{"compound": "Al1 C2 S1 Ti4", "space_group": "#187", "method": "HSE12s", "electronic density of states near the Fermi level (within about 0.2 eV) [states/eV per atom]": 0.192, "G_VRH [GPa]": 147.2, "Young's modulus (Voigt–Reuss–Hill average) [GPa]": 344.9, "elastic stiffness constant C11 [GPa]": 377.6, "elastic stiffness constant C12 [GPa]": 77.65, "elastic stiffness constant C13 [GPa]": 80.15}
{"compound": "Al3 As4 Ga1", "space_group": "#164", "method": "SevenNet-l3i5 (machine-learned potential)", "V/N [Å^3/atom]": 19.0}
{"compound": "Ag2 Ni3 Y1", "space_group": "#191", "method": "DFT (PBEsol)", "bulk modulus B0 [GPa]": 139}
{"compound": "Ge1 La1 Mn1", "space_group": "#129", "method": "r2SCAN meta-GGA", "remark": "doubtful: it relaxed to a cell whose proportions differ from the given one's by over 8%", "magnetic moment [μB per atom]": 1.28}
{"compound": "Lu5 O9 Y1", "space_group": "#156", "method": "DFT (PBEsol)", "bulk modulus B0 [GPa]": 161}
{"compound": "Cu1 Ga2 Li1 S1 Se3", "space_group": "#8", "method": "DFT (PBEsol)", "remark": "doubtful", "low-frequency dielectric constant": 10.9}
{"compound": "Bi1 Mg1 Rb1", "space_group": "#129", "method": "B1WC", "lowest q = 0 optical phonon frequency ν_opt (minus sign if imaginary) [cm^-1]": 53.00}
{"compound": "Mo1 V8 W1", "space_group": "#2", "method": "r2SCAN+SOC", "electronic density of states near the Fermi level (within about 0.4 eV) [states/eV per atom]": 1.308}
{"compound": "In2Ge2Te7", "space_group": "Fd-3m", "method": "LAK", "theoretical band-gap energy [eV]": 0.00}
{"compound": "Cd3 Mg2 Se1 Te4", "space_group": "#160", "method": "vdW-DF2", "orientationally averaged effective hole mass (harmonic average) [mₑ]": 0.246}
{"compound": "C2 N3 Nb3 Ta2", "space_group": "#187", "method": "MACE-MPA-0 (machine-learned potential)", "V/N [Å^3/atom]": 11.2}
{"compound": "Cs2 Mg1 Pb1 Te4", "space_group": "#121", "method": "r2SCAN meta-GGA", "remark": "without LO-TO splitting", "highest Γ-point phonon frequency [cm^-1]": 237}
{"compound": "O1 Ti2 Zr1", "space_group": "#74", "method": "r2SCAN+D3(BJ)-ATM", "remark": "doubtful: the cells may differ in a second way, such as a distortion that only some of them made, so their differences needn't come from the stated change", "V/N [Å^3/atom]": 14.8, "observed": "O1 Ti2 Zr1 (Cmmm): volume = 15.04 Å³/atom (diffraction)"}
{"compound": "Ag1 Cu1 Pt4 Ti4", "space_group": "#25", "method": "HSE06 hybrid DFT", "V/N [Å^3/atom]": 15.2}
{"compound": "c-boron phosphide", "system": "-1% uniaxial strain along [110]", "method": "BLYP", "lowest q = 0 optical phonon frequency ν_opt (minus sign if imaginary) [cm^-1]": 774.6, "mean electronic dielectric constant ε∞": 8.805, "long-wavelength refractive index n∞ averaged over polarisation directions": 2.967, "observed": "unstrained BP (F-43m): refractive index = 3.1 (at 589 nm); unstrained BP (zinc-blende, F-43m): electronic permittivity = 8.2"}
{"compound": "Cd1 Ga4 S1 Sb4", "space_group": "#160", "method": "DFT (PBEsol)", "lowest q = 0 optical phonon frequency ν_opt (minus sign if imaginary) [cm^-1]": 29.61}